Calculated properties

Formula & Space group & Case & Theory & Remark & Result & measured \\
\hline
Hf$_{8}$Zr$_{7}$TcO$_{32}$ & No. 1 & - & DFT-r2SCAN & - & compression modulus 185 GPa & - \\
RbDyCdSe$_{3}$ & No. 63 & - & DD-RSH-CAM & 4f levels left out & calculated DD-RSH-CAM direct–fundamental gap difference E$_{g}$,dir − E$_{g}$ 0.00 eV & - \\
fcc Au & - & - & RPBE & on (111) & RPBE electric double-layer capacitance 13.3 μF/cm²; RPBE potential of zero charge U$_{PZC}$ 0.29 V & - \\
GaAl$_{2}$P$_{3}$ & No. 9 & (3 3 $\bar{1}$) facet & r²SCAN+rVV10 & - & surface energy σ 1.13 J/m^2 & - \\
Lu3Co2Al3 & Cmcm & - & DFT-r2SCAN & - & compression modulus 82 GPa & - \\
Ni$_{3}$V$_{2}$O$_{8}$ & No. 64 & neutral vacant oxygen site ($\mathrm{Va_{O}}$) & DFT-r2SCAN & - & change in net magnetic moment per vacancy -2 Bohr magnetons & - \\
Nb3Te4 & P63/m & (11-20) surface & DFT-r2SCAN & - & surface energy σ 0.61 J/m^2 & - \\
Co$_{2}$PdNb$_{4}$Se$_{12}$ & No. 12 & - & r²SCAN+rVV10 & - & energy barrier for interlayer sliding 3.30 meV/Å^2; sliding barrier ΔE$_{slide}$ (larger value if there are two inequivalent gaps) 3.30 meV/Å^2 & - \\
Co3AlSi5 & Imm2 & - & DFT-r2SCAN & - & ΔE$_{f}$ -0.38 eV/atom & - \\
La$_{11}$Ni$_{4}$Ag$_{9}$ & No. 65 & - & r²SCAN+rVV10 & - & volume 24.4 Å³ per atom & - \\
Au$_{2}$Zn & No. 139 & - & DFT-r2SCAN & - & total magnetic moment per atom 0.00 μB per atom & - \\
tusionite (MnSn(BO$_{3}$)$_{2}$) & - & - & DFT-HSE06 & - & highest magnetic moment on any atom 4.34 Bohr magnetons; saturation magnetisation μ_0M_s 0.00 T; lowest energy among non-FM spin configurations, referenced to FM -1 meV per magnetic atom & saturation moment per atom 0.502 μB (powder, in a saturating field, 1.8 K, saturation magnetization in fields up to 14 T) \\
ScTiSn & No. 129 & - & DFT-r2SCAN & - & volume 21.6 Å³ per atom & - \\
ZnSnSbP & No. 9 & (1 1 $\bar{1}$) facet & DFT-r2SCAN & - & surface energy σ 0.61 J/m^2 & - \\
CeNiC$_{2}$ & No. 38 & (1 1 1) facet & DFT-r2SCAN & - & surface energy σ 1.25 J/m^2 & - \\
ordered Ba$_{0.5}$Ca$_{0.5}$Sn & No. 59 & (0 0 1) facet & DFT-r2SCAN & - & E$_{vac}$ − E$_{F}$ 1.60 eV & - \\
La$_{7}$Pd$_{3}$ & No. 186 & dilute solid solution of aluminum & DFT-r2SCAN & - & ΔH$_{sol}$(Al on Pd site) -0.55 eV; solution energy of Al on the Pd site at saturation 0.45 eV; misfit volume of substitutional aluminum on the palladium sublattice 8.2 Å³; Al–vacancy binding energy for Al on the Pd site 0.10 eV & - \\
La$_{3}$B$_{2}$N$_{3}$ & No. 10 & - & DFT-HSE06 & - & calculated density 6.43 g cm⁻³; E$_{hull}$ (compound itself excluded from the hull) 43 meV per atom & - \\
Be$_{7}$Al$_{8}$ReSi$_{8}$N$_{24}$ & No. 1 & - & DFT-r2SCAN & - & calculated density 3.85 g cm⁻³; E$_{hull}$ (compound itself excluded from the hull) 156 meV per atom; E$_{coh}$ 5.75 eV/atom & - \\
BeGa$_{2}$S$_{4}$ & No. 82 & - & DFT-HSE06 & - & N$_{v}$*K* for holes (HSE06) 1.8; smallest principal hole effective mass (HSE06) 0.82 m_0; maximum effective mass of holes over all directions with the HSE06 hybrid functional 1.11 m_0; min[E$_{VB1}$(k) − E$_{VB2}$(k)] for the top two valence bands near the VBM (HSE06) 0.04 eV; assured N$_{v}$*K* for holes (HSE06) 1.8; assured valence-band density of states effective mass at the HSE06 level 1.34 m_0 & - \\
Ca$_{2}$Pd$_{3}$Cu & No. 166 & (12$\bar{3}$2) facet & r²SCAN+rVV10 & - & E$_{vac}$ − E$_{F}$ 3.46 eV & - \\
RbBiO$_{2}$ & No. 15 & - & DFT-HSE06 & - & calculated bandgap energy 2.96 eV & - \\
Zr$_{4}$Pt$_{2}$N & No. 227 & (1 1 1) facet & the study of adsorption in HSE06 (starting from r²SCAN's structures) & - & H adsorption energy (HSE06) -1.117 eV & - \\
BaMn$_{2}$O$_{4}$ & No. 57 & - & DFT-r2SCAN & - & highest magnetic moment on any atom 3.11 Bohr magnetons; saturation magnetisation μ_0M_s 0.00 T; lowest energy among non-FM spin configurations, referenced to FM -96 meV per magnetic atom & - \\
Sr$_{5}$Sn$_{2}$Bi & No. 140 & (1 1 2) facet & r²SCAN+rVV10 & - & surface energy σ 0.69 J/m^2 & - \\
Dy$_{3}$Ni$_{3}$Ga$_{8}$ & No. 71 & (0 0 1) facet & BEEF-vdW, on RPBE's structures & - & BEEF-vdW hydrogen adsorption energy E$_{ads}$ -0.17 eV; BEEF-vdW-computed energy of adsorption for CO -1.11 eV; BEEF-vdW adsorption energy difference E$_{ads}$(H) − E$_{ads}$(CO) 0.95 eV & - \\
SrZrGeO$_{5}$ & No. 15 & - & DFT-r2SCAN & - & compression modulus 107 GPa & - \\
As$_{4}$Se$_{4}$ & No. 14 & - & a search for surface states (r²SCAN) & may differ on a face or cut of like energy & calculated extent of unoccupied surface states into the band gap 0.00 eV; calculated energy by which filled surface states extend into the bandgap 0.00 eV; calculated energy range of the band gap covered by surface states 0.00 eV & - \\
CsAuTe & No. 51 & - & DFT-r2SCAN & - & ΔE$_{f}$ -0.84 eV/atom & - \\
CuSn$_{2}$Sb$_{3}$ & No. 119 & - & r²SCAN+rVV10 & - & modulus of rigidity (G) 20 GPa; elastic modulus (E) 53 GPa & - \\
TaGa$_{2}$ & No. 63 & (0 2 1) facet & DFT-r2SCAN & - & surface energy σ 1.82 J/m^2 & - \\
YPdGa$_{3}$ & No. 221 & - & r²SCAN+rVV10 & - & total magnetic moment per atom 0.00 μB per atom & - \\